Calculated properties

crystal  symmetry  case  theory  mean atomic volume [Å3/atom]  experimental value
WMoS₄  No. 187  (0001) in-plane biaxial strain of -2%  PBE+D3(BJ)  16.8  -
ZrSn₃Te₈  No. 166  -  PET-OMat-S (machine-learned potential)  33.8  -
Nb₃MoRu₅Co₃  No. 25  under uniaxial strain of -1% in the [001] direction  MACE-MPA-0 (machine-learned potential)  14.3  -
Ag₃Cu₃Sn₂  No. 6  (001) in-plane biaxial strain of -1%  PBEsol  16.0  -
Al₂BAs₃  No. 156  -  PBE  20.3  -
Ge₃S₂Se₂Te₂  No. 12  -  rev-vdW-DF2  23.9  -
MgInGa  I-4m2  -  PBEsol  23.8  -
L12 yttrium trialuminide  No. 221  -  SevenNet-0 (machine-learned potential)  19.4  -
Ca₂ZnO₂Cl₂  No. 139  under an applied pressure of 5 GPa  PET-OMAD-S (machine-learned potential)  15.0  -
Nb₂V₂CN₃  No. 8  under uniaxial strain of -2% in the [001] direction  PET-OMAD-S (machine-learned potential)  9.6  -
omega-phase titanium  -  -  PBE  17.1  Ti (P63/mmc): volume 17.66 Å³/atom (diffraction)
PbSiGe₂  No. 156  (0001) in-plane biaxial strain of -1.6%  PBE  26.7  -